Within DFT (PBEsol), Al$_{4}$GaSbAs$_{4}$ in #44 is found to have an average volume per atom of 24 Å3/atom.

Within HISS, Ni$_{4}$PtPd$_{2}$Fe in #47 is found to have a calculated bandgap energy of 0.0 eV.

Au2CuAgIn4Te8 in Amm2 (+1% biaxial strain in the (001) plane) was studied in HSE06 hybrid DFT, where its calculated direct band gap equals 0.328 eV.

Zn$_{6}$HgS$_{7}$ in #160 was studied in DFT (PBEsol), where its average volume per atom equals 20 Å3/atom.

AlGa$_{4}$InP$_{6}$ in #25 (+1% strain applied along the [001] axis) was studied in B3PW91, where its calculated direct band gap equals 2.735 eV.

hcp aluminum in #194 was studied in r2SCAN meta-GGA (remark: doubtful: the k-mesh, or the interpolation on it, may be too coarse), where its a equals 2.821 Å, its mean distance to the closest neighbouring atom equals 2.821 Å, its smallest first-neighbour distance of aluminum equals 2.821 Å and its d$_{max}$ from Al to its first coordination shell equals 2.831 Å.

CaPS$_{3}$ in #148 was studied in HSE06+D3(BJ), where its calculated bandgap energy equals 3.8 eV.

C3H6CrN2O6 in P21/m (-2.25% biaxial strain in the (001) plane, other dimensions held) was studied in HSE06 hybrid DFT, where its calculated direct band gap equals 2.845 eV.

Within r2SCAN meta-GGA, Al$_{6}$NiRh$_{3}$ in #38 (at p = 8 GPa) is found to have an a of 4.301 Å, a cell length b of 4.300 Å, a cell parameter along the c axis of 13.94 Å, a calculated density of 6.819 g/cm³, a mean distance to the closest neighbouring atom of 2.504 Å and a smallest first-neighbour distance of rhodium of 2.477 Å.

Within HSE06 hybrid DFT, CuCoO$_{4}$ in #109 (at p = 8 GPa) is found to have a density of electronic states g(E) within roughly 0.4 eV on either side of the Fermi level of 0.076 states/eV per atom, a spin polarisation of the electronic states near the Fermi level of 60.66 % and a maximum local spin moment of 0.908 Bohr magnetons.

Within r2SCAN+rVV10, C$_{4}$H$_{10}$N$_{4}$O$_{2}$ in #2 (remark: doubtful) is found to have a harmonic average of the effective mass of holes over crystal directions of 5.477 m₀.

Experiment gives LaSb2 (Cmce) a formation enthalpy of -276 kJ/mol (300 K, direct-reaction isoperibol calorimetry). LaSb2 in P4/nmm was studied in PET-OMat-S (machine-learned potential), where its E$_{f}$ equals -0.8 eV/atom.